Calculated properties

1. orthorhombic MgGeN2 (Pna21), (100) surface, 5.6 Å film: HSE06@PBE calculated bandgap 2.61 eV; vs measured: MgGeN2 (Pna21): band gap = 4.28 eV (film, optical transmittance)
2. cristobalite-like boron phosphate, boron-site germanium (GeB), 1-in-5 replacement: optB88-vdW (remark: doubtful: it includes the strain energy of another functional's geometry) substitutional energy 5.38 eV
3. (11-20) trigonal ScGaN2 surface (P3m1), t_film = 6.7 Å: GGA-PBEsol ionization potential (IP) 4.50 eV
4. RuFe2Co2Ni (I4mm): GGA-PBEsol (remark: doubtful: the cell and its end members may not have kept one structure) formation energy referenced to the P4/mmm phases of RuFe2Ni3 and RuFe2Co3 -14.42 meV/atom
5. (010) orthorhombic Mg2CdO3 surface (Immm), t_film = 8.9 Å: HSE06@PBE ionization potential (IP) 6.15 eV
6. tetragonal HfTi3O8 (I-42m): GGA-PBEsol average electronic part of the relative permittivity 7.071, static refractive index n(0) averaged over directions 2.659, double refraction (n_e − n_o) -0.340
7. hexagonal silver arsenide (P6_3/mmc), neutral interstitial arsenic (As_i), 24-atom cell, Ag-rich growth conditions: r²SCAN formation energy 1.45 eV
8. galena (lead sulfide), neutral sulfur-site vacancy (VS), 32-atom cell, Pb-rich growth conditions: PET-MAD-S 1.6 (machine-learned potential) formation energy 1.55 eV
9. tetragonal Sr2TiSnO6 (I4/m): rigid-ion Morse (force field) (remark: doubtful: the cell and its end members may not have kept one structure) formation energy referenced to the I4/mcm phases of SrTiO3 and SrSnO3 -0.933 meV/atom
10. monoclinic Sn2Ge6Se7S (Cm): LDA reciprocal of the direction-averaged inverse hole effective mass 0.336 mₑ
11. (11-20) layered LiMoO2 surface (R-3m), t_film = 8.3 Å: revPBE E_vac − E_F 3.14 eV
12. (001) B20 cobalt monosilicide surface, t_film = 4.4 Å: GGA-PBE E_vac − E_F 4.63 eV; vs measured: CoSi (P213): work function = 4.87 eV (polycrystal)
13. orthorhombic Ru4IrCu3Al6 (Amm2), aluminum-site gallium (GaAl) (site 3 of 6), 16.7% Ga-doped: r²SCAN near-Fermi-level density of states (DOS, window half-width ≈ 0.4 eV) 0.455 states/eV per atom
14. rhombohedral SrHfSb2 (R-3m), neutral antimony-site vacancy (VSb), 28 atoms/cell: r²SCAN near-Fermi-level density of states (DOS, window half-width ≈ 0.4 eV) 0.343 states/eV per atom
15. (11-20) rhombohedral ZrVC2 surface (R-3m), t_film = 6.2 Å: LDA E_vac − E_F 3.76 eV
16. (11-20) trigonal CdMnTe2 surface (P-3m1), t_film = 8.3 Å: GGA-PBEsol γ_surf 0.25 J m-2
17. (11-20) rhombohedral CuZnSe2 surface (R3m), t_film = 3.9 Å: MACE-MPA-0 (machine-learned potential) γ_surf 0.24 J m-2
18. tetragonal MnCoPd3Pt3 (P-4m2): GGA-PBEsol unit cell dimension a 3.841 angstrom, unit cell dimension c 7.665 angstrom
19. (11-20) α-germanium telluride surface (R3m), t_film = 10.5 Å: HSE calculated direct band gap 1.044 eV
20. Li5ScN2Te (P4/mmm), neutral Sc interstitial, 36-atom cell, from the pure elements: LDA formation energy -0.72 eV
21. monoclinic Ti2HfMoC4 (P2/m), neutral carbon-site vacancy (VC) (next to 1 Hf, 2 Mo and 3 Ti), supercell size: 32 atoms, reference: pure elements: GGA-PBE formation energy -0.31 eV
22. tetragonal SrPd2As2 (I4/mmm), arsenic-site tin (SnAs), 1-in-10 replacement: r²SCAN unit cell dimension a 4.434 angstrom, unit cell dimension c 10.34 angstrom, avg. dopant–NN distance (5 neighbors) 2.699 angstrom, volumetric strain based on volume per atom 2.017 %
23. Sn3SiO8 (Cmmm), neutral O vacancy (next to 3 Sn), 24-atom cell: LDA calculated maximum gap around the Fermi energy 1.408 eV, calculated energy separation between the highest filled and lowest empty states 1.408 eV
24. (100) orthorhombic zirconium titanate surface (Pmn2_1), t_film = 7.8 Å: HSE calculated direct band gap 5.471 eV; vs measured: bulk ZrTiO4 (alloy, Pbcn): band gap = 3.65 eV (diffuse reflectance at room temperature)